Benchmark for Heusler Ni2MnAl

Lattice constant a
- calculated, r2SCAN: 5.765 Å
- calculated, PBEsol: 5.711 Å
- lab: 5.818 Å (powder, X-ray diffraction)